DFT results

alpha-Fe | GGA-PBEsol | lattice constant a 2.786 Å | density 8.574 g/cm³ | mean distance to the nearest neighbour 2.413 Å | mean distance from Fe to its 8 nearest neighbours 2.413 Å [measured: a = 2.87 Å (approximate), density = 7.87 g/cm³ (α, bcc, 298 K)]
tetragonal MoWO$_{6}$ [P4/nmm], vanadium incorporated on the Mo sublattice, 1 of 4 replaced | r2SCAN meta-GGA | lattice constant a 5.275 Å | lattice constant c 8.041 Å | mean distance from the doped site to its 5 nearest neighbours 1.833 Å | change in volume per atom -0.721 %
Al3NP2 [C222], Si substituting for N, 1 in 4 | GGA-PBEsol | lattice constant a 5.184 Å | lattice constant b 15.71 Å | lattice constant c 5.152 Å | mean distance from the doped site to its 4 nearest neighbours 2.430 Å | change in volume per atom 6.327 %
rhombohedral Pt$_{2}$PBr [R3m] | PBE+D3(BJ) | lattice constant a 3.789 Å | lattice constant c 19.05 Å | density 10.54 g/cm³ | mean distance to the nearest neighbour 2.457 Å | mean spacing of the layers 6.350 Å
cubic SiSn [Fm$\bar{3}$m] | GGA-PBE | lattice constant a 5.651 Å | density 5.404 g/cm³ | mean distance to the nearest neighbour 2.825 Å | mean distance from Sn to its 6 nearest neighbours 2.825 Å
tetragonal Ru$_{2}$LaSi$_{2}$ [I4/mmm] | GGA-PBE | lattice constant a 4.240 Å | lattice constant c 9.979 Å [measured: a = 4.22, c = 9.951 Å (diffraction)]
orthorhombic Mo$_{3}$NbS$_{8}$ [Pmm2] | r2SCAN+D3(BJ) | lattice constant a 3.215 Å | lattice constant b 12.16 Å | lattice constant c 5.570 Å
orthorhombic Ga [Cmce] | GGA-PBE | lattice constant a 4.587 Å | lattice constant b 7.783 Å | lattice constant c 4.604 Å [measured: a = 4.52 Å (A11, 293 K, on the paper's own axes)]
GaInSe$_{2}$, nanosheet | r2SCAN meta-GGA | lattice constant a 3.893 Å | lattice constant b 10.55 Å | height between the outermost atoms 3.264 Å
trigonal MoSeTe [P$\bar{3}$m1] | rev-vdW-DF2 | lattice constant a 3.418 Å | lattice constant c 13.56 Å
Zn3SeTe2 [P3m1] | r2SCAN meta-GGA | lattice constant a 4.214 Å | lattice constant c 20.76 Å
rhombohedral Sb$_{2}$Te$_{3}$ [R$\bar{3}$m] | PBE+D3(BJ) | lattice constant a 4.272 Å | lattice constant c 29.87 Å | density 6.610 g/cm³ | mean distance to the nearest neighbour 3.034 Å | mean spacing of the layers 9.956 Å [measured: a = 4.25, c = 30.4 Å (tetradymite type, hexagonal axes), density = 6.44 g/cm³ (298 K)]
cinnabar HgTe | GGA-PBE | lattice constant a 4.693 Å | lattice constant c 10.40 Å | density 8.243 g/cm³ | mean distance to the nearest neighbour 2.753 Å | shortest distance between two atoms 2.753 Å [measured: HgTe (F-43m): density = 8.17 g/cm³]
TiIrSi2 [Pmn21] | GGA-PBE | lattice constant a 3.945 Å | lattice constant b 5.725 Å | lattice constant c 5.055 Å | density 8.618 g/cm³ | mean distance to the nearest neighbour 2.519 Å | shortest distance between two atoms 2.472 Å
orthorhombic PdRuSi$_{2}$ [Pmn2$_{1}$], point defect Zn$_{\mathrm{Ru}}$, 12.5% Zn-doped | GGA-PBE | lattice constant a 3.161 Å | lattice constant b 5.658 Å | lattice constant c 6.427 Å | mean distance from the doped site to its 6 nearest neighbours 2.589 Å | change in volume per atom 0.934 %
trigonal Zn$_{2}$SrPSb [P3m1] | GGA-PBEsol | lattice constant a 4.265 Å | lattice constant c 7.347 Å | density 5.325 g/cm³ | mean distance to the nearest neighbour 2.635 Å | mean distance from P to its 4 nearest neighbours 2.525 Å
rhombohedral SnMgAs$_{2}$ [R3m], point defect In$_{\mathrm{Mg}}$, 1 of 7 replaced | GGA-PBEsol | lattice constant a 4.311 Å | lattice constant c 20.76 Å | mean distance from the doped site to its 4 nearest neighbours 2.627 Å | change in volume per atom 0.948 %
GeS$_{2}$, nanosheet | GGA-PBEsol | lattice constant a 3.461 Å | height between the outermost atoms 2.852 Å
rhombohedral PtTe [R$\bar{3}$m], point defect Sb$_{\mathrm{Te}}$, 25% Sb-doped | PBE+D3(BJ) | lattice constant a 3.965 Å | lattice constant c 19.55 Å | mean distance from the doped site to its 3 nearest neighbours 2.599 Å | change in volume per atom -0.600 %
Sn2S3Se [Cm] | PBE+D3(BJ) | lattice constant a 13.37 Å | lattice constant b 3.707 Å | lattice constant c 6.410 Å | density 4.910 g/cm³ | mean distance to the nearest neighbour 2.602 Å | β of the conventional cell 118.5 °
TiW [Cmmm] | GGA-PBE | lattice constant a 3.171 Å | lattice constant b 4.555 Å | lattice constant c 4.473 Å | density 11.91 g/cm³ | mean distance to the nearest neighbour 2.742 Å | shortest distance between two atoms 2.742 Å
tetragonal AlIn$_{5}$N$_{6}$ [P$\bar{4}$m2] | GGA-PBEsol | lattice constant a 3.449 Å | lattice constant c 14.68 Å | density 6.516 g/cm³ | mean distance to the nearest neighbour 2.099 Å | mean distance from Al to its 4 nearest neighbours 1.949 Å
filled skutterudite Fe$_{4}$LaP$_{12}$, point defect Ni$_{\mathrm{Fe}}$, 25% Ni-doped | GGA-PBEsol | lattice constant a 7.756 Å | mean distance from the doped site to its 6 nearest neighbours 2.284 Å | change in volume per atom 0.499 %
TiPdAlAs [Pmn21], Zn substituting for Pd, 12.5% Zn | GGA-PBE | lattice constant a 3.570 Å | lattice constant b 5.819 Å | lattice constant c 6.608 Å | mean distance from the doped site to its 10 nearest neighbours 2.865 Å | change in volume per atom 0.380 %